* SrPd2GaSi (space group P4/nmm): r2SCAN calculated band gap E_g 0.0 eV
* CoCr2Ir2Ni (space group Pm, monoclinic), (1,1) superlattice: MVS calculated band gap E_g 0.0 eV
* Au2Sn2Sr (space group P4/nmm, tetragonal): rev-vdW-DF2 calculated band gap E_g 0.0 eV
* post-perovskite magnesium metagermanate: PBEsol0 calculated band gap E_g 5.4 eV [experiment: MgGeO3 (Pbca): optical gap = 5.68 eV (polycrystal, 295 K, diffuse reflectance)]
* rhombohedral barium metatitanate (space group R3m, rhombohedral): r2SCAN0 calculated band gap E_g 5.1 eV [experiment: BaTiO3 (tetragonal, P4mm): band gap = 3.2 eV (approximate)]
* AgIn (space group Pnma, orthorhombic): HSE12s+SOC calculated band gap E_g 0.0 eV
* GeSe2 (space group I-42d): SCAN calculated band gap E_g 1.9 eV [experiment: GeSe2 (amorphous): optical gap = 2.18 eV (298 K, Tauc gap)]
* AgBi2HgSr2 (space group P3m1, trigonal), (1,1) superlattice: HSE06 calculated band gap E_g 0.0 eV
* MgN3PZn (space group Cm, monoclinic), (1,1) superlattice: HSE06 calculated band gap E_g 4.3 eV
* S4SnZr (space group C2/m, monoclinic): HSE06+D3(BJ) calculated band gap E_g 0.9 eV
* CaCdO2 (space group P4/nmm), 2 + 2 superlattice: MS0 calculated band gap E_g 1.5 eV [experiment: Cd0.5Ca0.5O (alloy, Fm-3m): optical gap = 2.83 eV]
* full-Heusler Fe2TiGe (space group Fm-3m): PBEsol (remark: doubtful: the gap is so narrow that the bands may be crossed or inverted) calculated band gap E_g 0.1 eV
* SiGeS2Se2 (space group C2/m), 1 + 1 superlattice: M06-SX calculated band gap E_g 2.9 eV
* Ni6MnBi (space group Fm-3m), 1 + 1 superlattice: HSE06 calculated band gap E_g 0.0 eV
* LaOTe (space group Cmce, orthorhombic): PBEsol calculated band gap E_g 0.0 eV
* BaCaAg4 (space group Pmma), 2 + 2 superlattice: v2-sregTM calculated band gap E_g 0.0 eV